compound & symmetry & experiment & functional & result \\
\hline
rhombohedral PtLa$_{2}$Te & R3m, no. 160 & - & r2SCAN+rVV10 & density of states at the Fermi level with spin-orbit coupling 0.27 per eV per atom \\
Ba2LaV3O11 & P21/c & - & DFT-r2SCAN & m$_{e}$* 6.40 mₑ \\
L21 AlMnRh$_{2}$ & - & - & DFT-r2SCAN & unscreened intraband plasma energy 4.21 eV; lowest plasmon energy ħω_pl 17.53 eV; solar absorptance of an opaque sample 45 %; T$_{vis}$ of a 10 nm film 24 %; average imaginary part of the interband relative permittivity (800–2500 nm) 28 \\
triclinic C$_{18}$H$_{26}$Lu$_{2}$N$_{2}$O$_{20}$ & P-1, no. 2 & - & r2SCAN+rVV10 & E$_{f}$ -0.95 eV per atom \\
monoclinic Cs$_{3}$BaAs$_{2}$O$_{8}$ & C2/m, no. 12 & - & r2SCAN shifted to the HSE06 gap & static refractive index n(0) 1.79; clamped-ion dielectric permittivity ε(∞) 3.20; index of refraction n for 589 nm light 2.00; long-wavelength birefringence 0.306; optical anisotropy Δn (589 nm) 0.777; direct-transition absorption onset at α = 1 × 10⁴ cm⁻¹ 2.48 eV \\
Ca2MgZn2 & C2/c & - & DFT-r2SCAN & Im ε$_{inter}$ at ħω = 3 eV 2.7; Im ε$_{inter}$ at ħω = 5 eV 3.8 \\
monoclinic NaGeO$_{5}$P & C2/c, no. 15 & - & DFT-r2SCAN & E$_{f}$ -2.19 eV per atom \\
monoclinic GaNa$_{2}$As$_{2}$ & C2/m, no. 12 & - & DFT-r2SCAN & Ga 4s contribution to N(E$_{F}$) in states per eV per Ga atom 0.097; Ga 4p contribution to N(E$_{F}$) in states per eV per Ga atom 0.093; As 4s contribution to N(E$_{F}$) in states per eV per As atom 0.017; As 4p contribution to N(E$_{F}$) in states per eV per As atom 0.27 \\
triclinic ditin pyrophosphate & P-1, no. 2 & - & r2SCAN+rVV10 & average partial charge on tin by Bader partitioning 1.52 e; average partial charge on phosphorus by Bader partitioning 3.88 e; average partial charge on oxygen by Bader partitioning -1.54 e \\
trigonal Ac$_{3}$YP$_{2}$N$_{6}$ & P-3m1, no. 164 & - & DFT-r2SCAN & electron effective mass in the ab plane 0.75 mₑ; electron effective mass m$_{e}$* along the c direction 0.74 mₑ \\
hexagonal Sn$_{3}$ZnSc$_{5}$ & P6$_{3}$/mcm, no. 193 & - & DFT-r2SCAN & resistivity–mean free path product along the worst axis 35.2 ×10⁻¹⁶ Ω m² \\
monoclinic Ga$_{7}$ZnAg$_{3}$ & C2/m, no. 12 & - & DFT-r2SCAN & Im ε$_{inter}$ at ħω = 0.5 eV 142; Im ε$_{inter}$ at ħω = 0.75 eV 97; Im ε$_{inter}$ at ħω = 1 eV 62; Im ε$_{inter}$ at ħω = 1.25 eV 51; Im ε$_{inter}$ at ħω = 1.5 eV 39; Im ε$_{inter}$ at ħω = 2 eV 26 \\
Na3In3TeS8 & R-3m & - & DFT-HSE06 & theoretical minimum direct energy gap 2.35 eV; theoretical band gap with SOC 1.87 eV; theoretical smallest same-k valence-to-conduction gap with SOC 2.29 eV \\
rhombohedral PdZnLa$_{2}$O$_{6}$ & R-3, no. 148 & - & DFT-r2SCAN & volume 12.4 Å³/atom \\
tetragonal Ag$_{8}$Cu & I4/mmm, no. 139 & - & DFT-r2SCAN & 11 component of the elastic stiffness tensor in Voigt notation 154 GPa; 12 component of the elastic stiffness tensor in Voigt notation 69.4 GPa; 13 component of the elastic stiffness tensor in Voigt notation 98.5 GPa; 33 component of the elastic stiffness tensor in Voigt notation 126 GPa; 44 component of the elastic stiffness tensor in Voigt notation 48.5 GPa; 66 component of the elastic stiffness tensor in Voigt notation 21.7 GPa \\
orthorhombic calcium zirconium trioxide & Pnma, no. 62 & - & DFT-r2SCAN & electron effective mass along a 2.4 mₑ; electron effective mass m$_{e}$* along the c direction 5.0 mₑ; m$_{e}$*[010] 5.4 mₑ \\
DyAgSn & P63mc & - & DFT-r2SCAN & resistivity–mean free path product along the worst axis 138 ×10⁻¹⁶ Ω m² \\
KBiHgBr6 & P312 & - & r2SCAN shifted to the HSE06 gap + spin-orbit coupling & direct-transition absorption onset at α = 1 × 10⁴ cm⁻¹ 3.34 eV; theoretical absorption threshold measured from the band-gap energy 0.15 eV; direct-transition absorption onset at α = 10 × 10⁴ cm⁻¹ 3.51 eV; coefficient of direct absorption for 589 nm light 0.00 per μm; maximum theoretical PV efficiency for a 0.5-micrometer-thick absorber (direct absorption only) 1.9 % \\
rhombohedral TlNa$_{2}$KCl$_{6}$ & R3, no. 146 & - & r2SCAN + spin-orbit coupling & spin splitting of the valence band 19 meV; linear spin-splitting coefficient for holes 0.09 eV Å; conduction-band spin splitting 0.00 meV \\
orthorhombic Co$_{2}$Er$_{5}$Te$_{2}$ & Cmcm, no. 63 & - & DFT-r2SCAN & average partial charge on erbium by Bader partitioning 1.25 e; average partial charge on cobalt by Bader partitioning -1.63 e; average partial charge on tellurium by Bader partitioning -1.49 e \\
AgNbF6 & R-3 & - & DFT-r2SCAN & mean Bader basin volume V$_{Bader}$ of Ag 20.4 Å^3; mean Bader basin volume V$_{Bader}$ of Nb 8.5 Å^3; mean Bader basin volume V$_{Bader}$ of F 16.1 Å^3 \\
rhombohedral NiTi$_{3}$V$_{2}$P$_{6}$O$_{24}$ & R3, no. 146 & - & r2SCAN+U & hull distance 28 meV atom⁻¹; crystal density 3.32 g cm⁻³ \\
antiperovskite K$_{3}$OI & - & volume 29.49 Å³/atom (diffraction) & r2SCAN+rVV10 & volume 28.9 Å³/atom \\
orthorhombic Al$_{3}$V$_{12}$Sb & Pmmm, no. 47 & - & DFT-r2SCAN & density of states at the Fermi level with spin-orbit coupling 1.22 per eV per atom \\